Simulation summary

V3S5Se (Cm) was studied in r²SCAN+rVV10 (remark: without LO-TO splitting), where its top zone-centre optical mode equals 454 cm-1. Mo2Co (I4/mcm) was studied in HSE06 hybrid DFT (remark: without LO-TO splitting), where its top zone-centre optical mode equals 364 cm-1. Nb2AlSb3 (P-4m2) was studied in DFT (PBEsol) (remark: without LO-TO splitting), where its top zone-centre optical mode equals 351 cm-1. Within PET-OMat-S (machine-learned potential), tetragonal Co₂SrB₂N (I4/mmm, #139) (P = 5 GPa) (remark: without LO-TO splitting) is found to have a top zone-centre optical mode of 1107 cm-1. tetragonal Li₅LaF₈ (I4̄m2, #119) was studied in DFT (PBEsol) (remark: without LO-TO splitting), where its top zone-centre optical mode equals 536 cm-1. tetragonal ZnPbMg₂Se₄ (I4̄2m, #121) (in the Mg₂HgZnSe₄ lattice) was studied in r2SCAN meta-GGA (remark: without LO-TO splitting), where its top zone-centre optical mode equals 306 cm-1. tetragonal ordered CdS₀.₆Se₀.₄ (I4̄m2, #119) (+2% strain applied along the [001] axis) was studied in DFT-LDA (remark: without LO-TO splitting), where its top zone-centre optical mode equals 308 cm-1. trigonal FeNaO₆Cl (P312, #149) was studied in r2SCAN meta-GGA (remark: without LO-TO splitting), where its top zone-centre optical mode equals 815 cm-1. cubic Al₂Lu₆O (Fm3̄m, #225) was studied in r2SCAN meta-GGA (remark: without LO-TO splitting), where its top zone-centre optical mode equals 360 cm-1. cubic Cu₆BSn₂ (Fm3̄m, #225) was studied in GAM (remark: without LO-TO splitting), where its top zone-centre optical mode equals 552 cm-1. Within PET-OMat-S (machine-learned potential), GeCdZn5Se7 (R3m) (remark: without LO-TO splitting) is found to have a top zone-centre optical mode of 219 cm-1. orthorhombic ZrHf₂N (Cmmm, #65) (+2.4% strain applied along the [010] axis) was studied in MACE-MPA-0 (machine-learned potential) (remark: without LO-TO splitting), where its top zone-centre optical mode equals 393 cm-1. Within DFT (PBEsol), cubic ordered Ga₀.₇₅Al₀.₂₅Sb (P4̄3m, #215) (P = 2 GPa) (remark: without LO-TO splitting) is found to have a top zone-centre optical mode of 328 cm-1. orthorhombic Co₆TiZr₂Sc₃ (Cmmm, #65) ((001)-plane biaxial strain: +2.4%) was studied in r2SCAN meta-GGA (remark: doubtful; without LO-TO splitting), where its top zone-centre optical mode equals 290 cm-1. Ti2WAl3 (Cmmm) was studied in DFT (PBEsol) (remark: without LO-TO splitting), where its top zone-centre optical mode equals 339 cm-1. Within r2SCAN meta-GGA, trigonal SnIrBaO₆ (P312, #149) (in the BaIrGeO₆ lattice) (remark: without LO-TO splitting) is found to have a top zone-centre optical mode of 742 cm-1. tetragonal ordered Mg₀.₂₅Zn₀.₇₅Se (P4̄m2, #115) was studied in SevenNet-l3i5 (machine-learned potential) (remark: without LO-TO splitting), where its top zone-centre optical mode equals 303 cm-1. Within DFT (PBEsol), tetragonal In₂Ni (I4/mcm, #140) (remark: without LO-TO splitting) is found to have a top zone-centre optical mode of 207 cm-1. Within MACE-MPA-0 (machine-learned potential), tetragonal AlNiCo₂ (P4/mmm, #123) (remark: without LO-TO splitting) is found to have a top zone-centre optical mode of 311 cm-1. Within PET-OMAD-S (machine-learned potential), tetragonal BSi₂Bi (I4̄2d, #122) (remark: without LO-TO splitting) is found to have a top zone-centre optical mode of 710 cm-1. 4H hexagonal Ag was studied in HSE06 hybrid DFT (remark: without LO-TO splitting), where its top zone-centre optical mode equals 151 cm-1. Within r²SCAN+rVV10, litharge (PbO) (-3% strain applied along the [001] axis) (remark: without LO-TO splitting) is found to have a top zone-centre optical mode of 414 cm-1. hexagonal SnZrScC (P6̄m2, #187) was studied in PET-OMAD-S (machine-learned potential) (remark: without LO-TO splitting), where its top zone-centre optical mode equals 504 cm-1. Within DFT (PBEsol), cubic CdSe (Fm3̄m, #225) (P = 2 GPa) (remark: without LO-TO splitting) is found to have a top zone-centre optical mode of 112 cm-1. In experiments on CdSe (wurtzite, P63mc) at ambient pressure, the zone-centre TO phonon is 172 cm⁻¹ (single crystal, E1). Within PET-OMat-S (machine-learned potential), tetragonal ScZn₂LiSe₄ (I4̄2m, #121) (P = 1 GPa) (remark: without LO-TO splitting) is found to have a top zone-centre optical mode of 349 cm-1. HfTaSi2C4 (P3m1) was studied in HSE06 hybrid DFT (remark: without LO-TO splitting), where its top zone-centre optical mode equals 893 cm-1. Within r2SCAN meta-GGA, RbCl2F (P4/mmm) (remark: without LO-TO splitting) is found to have a top zone-centre optical mode of 447 cm-1. rhombohedral Al₂B₅N₆P (R3m, #160) ((0001)-plane biaxial strain: -1.5%) was studied in r2SCAN meta-GGA (remark: without LO-TO splitting), where its top zone-centre optical mode equals 1208 cm-1. Within DFT (PBEsol), hexagonal SrS (P6₃/mmc, #194) (remark: without LO-TO splitting) is found to have a top zone-centre optical mode of 249 cm-1. Within DFT-LDA, β-PbO2 (P42/mnm) (remark: without LO-TO splitting) is found to have a top zone-centre optical mode of 647 cm-1. Experiment gives it a highest zone-centre phonon of 653 cm⁻¹ (Raman). Within HISS, tetragonal IrRh₂Sb (I4/mmm, #139) (remark: doubtful: the k-mesh, or the interpolation on it, may be too coarse; without LO-TO splitting) is found to have a top zone-centre optical mode of 222 cm-1. Within DFT (PBEsol), Ta8Al (I4/mmm) (+1% biaxial strain in the (001) plane) (remark: without LO-TO splitting) is found to have a top zone-centre optical mode of 289 cm-1.